Calculated properties

theta-Al₂O₃ (C2/m, No. 12) (under biaxial strain of -1% in the (001) plane) was studied in PBE, where its a-axis length equals 11.81 angstrom, its cell length b equals 2.912 angstrom, its c-axis lattice parameter equals 5.698 angstrom, its D_calc equals 3.561 g cm⁻³, its average nearest-neighbor distance equals 1.796 angstrom and its shortest O nearest-neighbour distance equals 1.763 angstrom. In experiments on Al2O3 (C2/m), a = 11.795, b = 2.91, c = 5.621 Å (powder, diffraction structure refinement, on the paper's own axes). In experiments on unstrained Al2O3 (θ, monoclinic, C2/m), the density is 3.56 g/cm³. NbTi2Mo3N6 (P3m1) (at 2.5 GPa) was studied in PBE, where its a-axis length equals 2.991 angstrom, its c-axis lattice parameter equals 15.45 angstrom, its D_calc equals 7.778 g cm⁻³, its average nearest-neighbor distance equals 2.131 angstrom, its shortest Ti nearest-neighbour distance equals 2.071 angstrom and its distance from titanium to the furthest atom in its first coordination sphere equals 2.117 angstrom.